Computed values

| Formula | Space group | Case | Functional | Remark | Result | experiment |
|---|---|---|---|---|---|---|
| Cs₂Cu₂SSe | Amm2 | - | HSE06 | - | enthalpy of formation -0.89 eV per atom | - |
| ordered Mo₀.₅W₀.₅Cr₂ | F-43m | 1:1 superlattice | PBEsol | - | DOS within ~0.4 eV of EF 1.332 states/eV per atom | - |
| GdVO4 | I41/amd | - | PBEsol | doubtful | harmonic mean of the directional hole effective masses 5.544 m_0 | - |
| chalcopyrite CuGaTe₂ | - | - | PBEsol | - | harmonic mean of the directional hole effective masses 0.117 m_0 | CuGaTe2 (I-42d): hole mass = 0.65 m_e (powder, doped, 300 K, density-of-states mass from measured Seebeck and Hall data) |
| Pb₂HfZrO₆ | Amm2 | 1:1 superlattice | PBEsol | - | harmonic mean of the directional hole effective masses 0.570 m_0 | - |
| Nb2NiPt | Pmm2 | 1 + 1 superlattice | TM | - | DOS within ~0.4 eV of EF 0.940 states/eV per atom | - |
| ZnSiO₃ | R3c | - | mTASK | - | me* 0.35 m_0 | - |
| CaTlSCl | - | 2D form, parallel bilayer, Tl-on-Cl stacking | rev-vdW-DF2 | doubtful | ionisation energy 7.15 eV | - |
| MgHgS2 | I-42d | - | PBEsol | - | me* 0.17 m_0 | - |
| AgIn₃SbAsSe₂ | Pmm2 | 3:3 superlattice | PBEsol | - | volume per atom 29.3 Å³/atom | - |
| Lu₆Al₂CO | P4/mmm | 1:1 superlattice | PBEsol | - | bulk elastic modulus 96 GPa | - |
| Cr₄CoNiB₄ | Pmmm | 1:1 superlattice | r2SCAN-L | - | DOS within ~0.4 eV of EF 0.715 states/eV per atom | - |
| Ti2CoSb | P21/m | - | PBEsol | - | volume per atom 16.5 Å³/atom | - |
| V₆MoFe | Pm-3 | - | MACE-MPA-0 (machine-learned potential) | - | arithmetic mean of the Voigt and Reuss shear moduli 50.88 GPa; VRH Young's modulus 137.5 GPa; elastic modulus C11 244.4 GPa; elastic modulus C12 108.8 GPa; elastic modulus C44 41.93 GPa; VRH Poisson's ratio 0.351 | - |
| Y₂AuPb | P2₁/m | - | PET-OMAD-S (machine-learned potential) | - | enthalpy of formation -0.74 eV per atom | - |
| SrIrO₃ | Cmcm | - | vdW-DF-cx | - | DOS within ~0.4 eV of EF 0.506 states/eV per atom; electron spin polarization in an energy window around EF -1.48 %; largest on-site spin moment 0.101 Bohr magnetons | - |